DFT results

- AlB2-type ZrB2 [P6/mmm]: PBE+SOC volume 10.3 Å³/atom; vs measured: volume 10.18 Å³/atom (diffraction)
- cubic indium mononitride: DFT-PBEsol volume 15.5 Å³/atom; vs measured: InN (P63mc): volume 15.39 Å³/atom (diffraction)
- cubic Laves phase SrRh2: r2SCAN+SOC volume 19.0 Å³/atom
- tantalum diphosphide [C2/m]: DFT (LDA) volume 15.3 Å³/atom